Measurements on ZnS (ZnS type) find an electronic permittivity of 5.07. Measurements on ZnS (phase not stated) find a refractive index of 2.35 (at 589 nm, 293 K). Measurements on ZnS (wurtzite, P63mc) find a size of the birefringence of 0.004 (single crystal, at 1400 nm).
Task: estimate the DFT-PBE result for wurtzite ZnS (P63mc) (started as wurtzite).
Answer: wavenumber of the lowest-lying optical phonon at the Brillouin zone centre (negative if imaginary) 67.00 1/cm, average high-frequency dielectric constant 5.845, static refractive index n(0) averaged over directions 2.418 and birefringence (ne − no) 0.023

Task: estimate the GLLB-SC result for monoclinic ordered Cd2P3I0.5Cl0.5 (#5) ((010) plane strained biaxially by +1.6%, remaining dimensions unchanged).
Answer: hole effective mass mh* harmonically averaged over directions 0.582 mₑ

Q: What does SCAN give for CaB2PtO6 (R-3)?
A: The conduction-band effective mass is 2.40 mₑ.

Q: What does PBE0@PBE give for Zn2SO4 (P2/c)?
A: The computed direct band gap is 4.985 eV.

Q: What does PBEsol+D3(BJ) give for CdS (P-6m2) (remark: doubtful: it includes the strain energy of another functional's geometry)?
A: The relative energy vs. the wurtzite polymorph is 196.9 meV per atom.

Task: estimate the SevenNet-l3i5 (machine-learned potential) result for monoclinic ordered W0.25Mo0.75 (#10) ([001] axis strained uniaxially by +2.4%).
Answer: E_strain 4.424 meV per atom and uniaxial stress (tension positive) 3.756 GPa

Q: What does AM05 give for Zn2SSe (P3m1) (+3% biaxial strain in the (0001) plane)?
A: The hole effective mass mh* harmonically averaged over directions is 0.343 mₑ.

When unstrained LuNi2B2C (I4/mmm) is measured, a = 3.464, c = 10.631 Å (diffraction).
Task: estimate the DFT-PBEsol result for tetragonal LuNi2B2C (#139) (+2.4% (110) biaxial strain).
Answer: a-axis lattice constant 3.453 Å, cell parameter along the c axis 10.72 Å, calculated density 8.475 g/cm³, mean nearest-neighbour (NN) spacing 1.849 Å, shortest center-to-vertex distance in the C coordination polyhedron 1.507 Å and distance from carbon to the furthest atom in its first coordination sphere 1.507 Å

Q: What does SevenNet-l3i5 (machine-learned potential) give for hexagonal HfVN2 (#187)?
A: The arithmetic mean of the Voigt and Reuss shear moduli is 119.3 GPa, the Hill-averaged Young's modulus is 313.0 GPa, the elastic stiffness c11 is 415.5 GPa, the elastic stiffness c12 is 181.7 GPa, the elastic stiffness c13 is 185.7 GPa and the elastic stiffness c33 is 582.1 GPa.

Task: estimate the DFT-PBEsol result for In2GaAl2P5 (Cm) (+1.5% biaxial strain in the (100) plane).
Answer: hole effective mass mh* harmonically averaged over directions 0.244 mₑ, E_strain 4.525 meV per atom and mean in-plane stress σ∥ (positive = tensile) 2.184 GPa

Task: estimate the DFT-PBE result for Ge5Si3 (Cm).
Answer: cell volume per atom 22.5 Å3/atom

Task: estimate the DFT (r2SCAN) result for Cu3SSe2 (Cmcm).
Answer: heat of formation -0.25 eV/atom

Q: What does TPSS give for tetragonal RuNiAl2 (#123) (+4.5% shear, axes [100] and [001])?
A: The electronic density of states near the Fermi level (within about 0.2 eV) is 0.342 states/eV per atom and the average band velocity magnitude at EF is 5.352 10⁵ m/s.

Q: What does EAM (force field) give for tetragonal TiMoCoAl5 (#123)?
A: The cell volume per atom is 16.1 Å3/atom.

Task: estimate the DFT-PBEsol result for Sm-123 (Ba2SmCu3O7) (-1% (001) biaxial strain).
Answer: net spin moment 0.35 μB per atom

Q: What does DFT-PBE give for hexagonal PrVSi3 (#194)?
A: The a-axis lattice constant is 6.072 Å and the cell parameter along the c axis is 5.567 Å.

Task: estimate the SevenNet-0 (machine-learned potential) result for TiTaNbN3 (Imm2) (+1.2% biaxial strain in the (010) plane).
Answer: E_strain 5.041 meV per atom and mean in-plane stress σ∥ (positive = tensile) 6.215 GPa

Task: estimate the DFT-PBEsol result for trigonal CaMn2P2 (#164) (at the lattice parameters of SrMn2P2).
Answer: net spin moment 0.74 μB per atom

Task: estimate the LDA (VWN) result for cubic TaMo (#221) (+1.8% shear, axes [001] and [110]).
Answer: computed band-gap energy 0.00 eV

Q: What does optB88-vdW give for monoclinic PtPdTe2S2 (#6) (+1.6% (001) biaxial strain)?
A: The electronic density of states near the Fermi level (within about 0.2 eV) is 0.353 states/eV per atom, the E_strain is 2.842 meV per atom and the mean in-plane stress σ∥ (positive = tensile) is 1.469 GPa.

Experimentally, SnO2 (tetragonal, P42/mnm) has a band gap of 3.6 eV.
Task: estimate the DFT-PBEsol result for trigonal SnO2 (#154).
Answer: computed direct band gap 1.735 eV

Q: What does DFT (r2SCAN) give for La2SnN2S2 (P-6m2) (at 3 GPa)?
A: The a-axis lattice constant is 3.666 Å, the cell parameter along the c axis is 11.97 Å, the calculated density is 5.823 g/cm³, the mean nearest-neighbour (NN) spacing is 2.480 Å, the shortest center-to-vertex distance in the Sn coordination polyhedron is 2.116 Å and the distance from tin to the furthest atom in its first coordination sphere is 2.116 Å.

Q: What does DFT-PBE give for monoclinic PdPt3Si4 (#6)?
A: The average Pt-site bond length (10 nearest neighbors) is 2.691 Å.

Task: estimate the PET-OMat-S (machine-learned potential) result for trigonal HfTiVN3 (#156).
Answer: arithmetic mean of the Voigt and Reuss shear moduli 137.8 GPa, Hill-averaged Young's modulus 346.6 GPa, elastic stiffness c11 391.9 GPa, elastic stiffness c12 133.3 GPa, elastic stiffness c13 169.8 GPa and elastic stiffness c33 415.7 GPa

Task: estimate the DFT-PBEsol result for a sheet of ZrSnS2Se2 (+1% biaxial strain in its plane) (remark: doubtful).
Answer: electronic density of states near the Fermi level (within about 0.2 eV) 0.135 states/eV per atom

Task: estimate the SevenNet-l3i5 (machine-learned potential) result for hexagonal Nb3Co3GeSi2 (#174).
Answer: heat of formation -0.59 eV/atom

Task: estimate the MACE-MPA-0 (machine-learned potential) result for cubic EuPdCdIn (#216).
Answer: elastic stiffness c11 54.70 GPa, elastic stiffness c12 47.27 GPa and elastic stiffness c44 -8.46 GPa

Q: What does DFT-PBE give for tetragonal Ba2Mn3As2O2 (#119)?
A: The net spin moment is 0.47 μB per atom.

Task: estimate the DFT (r2SCAN) result for monoclinic ordered NbAs0.75P0.25 (#5) ((010) plane strained biaxially by +1.6%, remaining dimensions unchanged).
Answer: mean nearest-neighbour (NN) spacing 2.612 Å, shortest center-to-vertex distance in the Nb coordination polyhedron 2.580 Å and distance from niobium to the furthest atom in its first coordination sphere 2.667 Å

Task: estimate the DFT-PBEsol result for InAl2Sb2As (Imm2).
Answer: wavenumber of the lowest-lying optical phonon at the Brillouin zone centre (negative if imaginary) 45.79 1/cm

Q: What does PBE0@PBE give for a 2D sheet of Hf3S4Se2?
A: The electron affinity χ is 4.37 eV.

Q: What does DFT-PBE give for a 2D sheet of Bi2SSeTe (remark: doubtful)?
A: The electron affinity χ is 4.62 eV.